First-principles data

We ran DFT-LDA on SbBa3 [No. 225] and found that its calculated energy band gap is 0.00 eV.

When lithium indium oxide [No. 194] (at 4 GPa) is calculated with DFT (PBEsol), the calculated energy band gap is 1.91 eV. As measured, LiInO2 (tetragonal, I41/amd) at ambient pressure has a band gap of 4.0 eV (powder, UV-vis diffuse reflectance).

When ordered Ti0.5Zr0.5S2 [No. 164] is calculated with r2SCAN+D3(BJ), the calculated energy band gap is 0.48 eV.

When B2 GdMg is calculated with r2SCAN meta-GGA, the calculated energy band gap is 0.00 eV.

We ran WC on Na2TiCrO6 [P4/mmm] and found that its calculated energy band gap is 0.00 eV.

When AgCu3Co2Sn2 [No. 38] is calculated with DFT-LDA, the calculated energy band gap is 0.00 eV.

When cubic diamond (carbon) is calculated with HSE06@PBE, the calculated energy band gap is 5.23 eV. When C (Fd-3m) is measured, the band gap is 5.47 eV (diamond, undoped).

When NaMg14Nb [P-6m2] is calculated with revPBE, the calculated energy band gap is 0.00 eV.

We ran DFT (PBE) on perovskite barium tin oxide and found that its calculated energy band gap is 0.39 eV. Experimentally, it has a band gap of 3.1 eV (perovskite).

We ran revPBE on Hf2ZrTiSi4 [No. 6] (+0.8% biaxial strain in the (010) plane) and found that its calculated energy band gap is 0.00 eV.

When SrCaGaTaO6 [No. 82] (+3.6% biaxial strain in the (001) plane, other dimensions held) is calculated with rev-vdW-DF2, the calculated energy band gap is 3.86 eV.

We ran AM05 on TaNbC2 [P-6] (at 7.5 GPa) and found that its calculated energy band gap is 0.00 eV.

When Cd7Si [No. 123] (+1% uniaxial strain along [001], other dimensions held) is calculated with PW91, the calculated energy band gap is 0.00 eV.

We ran DFT (PBE) on cobalt monoboride [No. 62] (+1.6% biaxial strain in the (001) plane) and found that its calculated energy band gap is 0.00 eV. In experiments on unstrained CoB (Pnma), the band gap is 0 eV (a metal, no gap).

When Sn2GeSe3 [No. 164] (-0.75% biaxial strain in the (0001) plane) is calculated with HSE06 hybrid DFT (remark: doubtful: the step to a band edge, which was taken from another method's bands, may not hold here), the calculated energy band gap is 0.00 eV.

We ran LAK on ζ′-Au5Sn (-1.5% biaxial strain in the (0001) plane) and found that its calculated energy band gap is 0.00 eV. In experiments on unstrained Au5Sn (R32), the band gap is 0 eV (a metal, no gap).

We ran DFT (PBEsol) on WMoS2Se2 [P-3m1] and found that its calculated energy band gap is 0.48 eV. In the lab, WMoS2Se2 (alloy, P63/mmc) shows an optical gap of 1.74 eV (nanostructure, UV-Vis absorbance).

When a 2D form of WReSe4 is calculated with r2SCAN+rVV10, the calculated energy band gap is 0.00 eV.

When L12 Au3Ag is calculated with r2SCAN meta-GGA, the calculated energy band gap is 0.00 eV.

We ran HSE06@PBE on Ge2SSe [Pmn21] (+1.2% biaxial strain in the (010) plane) and found that its calculated energy band gap is 1.65 eV. Measurements on unstrained Ge2SSe (alloy, Pnma) find a band gap of 1.38 eV (polarised absorption and photoreflectance).

When Mg6S4TeSe [No. 143] is calculated with revPBE, the calculated energy band gap is 2.90 eV.

We ran GW (G0W0 from PBE) on cubic perovskite potassium magnesium trifluoride (+1% biaxial strain in the (110) plane, other dimensions held) and found that its calculated energy band gap is 10.94 eV.

We ran HSE06@PBE on monoclinic lithium metazirconate [No. 15] (-3% biaxial strain in the (001) plane) and found that its calculated energy band gap is 5.79 eV. Experiment gives unstrained Li2ZrO3 (C2/c) a smallest direct gap of 5.5 eV (powder, UV-vis diffuse reflectance).

When HfSnO4 [No. 65] (+0.5% biaxial strain in the (001) plane) is calculated with GW (G0W0 from PBE), the calculated energy band gap is 3.87 eV.

When tantalum monoboride [No. 225] (on the lattice of TaC) is calculated with PBEsol+SOC, the calculated energy band gap is 0.00 eV. When unstrained TaB (Cmcm) is measured, the band gap is 0 eV (a metal, no gap).

We ran DFT (PBEsol) on LiSrP [No. 189] (on the lattice of LiBaP) and found that its calculated energy band gap is 1.32 eV.

We ran GW (G0W0 from PBE) on PbHgSeTe [No. 186] and found that its calculated energy band gap is 0.76 eV.

We ran DFT (PBEsol) on TiVSi [No. 160] (at 12 GPa) and found that its calculated energy band gap is 0.00 eV.

We ran HSE06@PBE on Sn2GeSiO8 [No. 44] and found that its calculated energy band gap is 3.60 eV.

We ran HSE06@PBE on ordered In0.25Ga0.75N [No. 156] (-2.4% uniaxial strain along [0001]) and found that its calculated energy band gap is 1.61 eV. Experimentally, In0.25Ga0.75N (alloy, wurtzite, P63mc) has a band gap of 2.71 eV (film, spectroscopic ellipsometry).

We ran DFT (PBEsol) on CdCO [No. 24] and found that its calculated energy band gap is 0.00 eV.

We ran TPSS on InAl4As4Sb [Imm2] (+2.4% uniaxial strain along [100], other dimensions held) and found that its calculated energy band gap is 0.96 eV.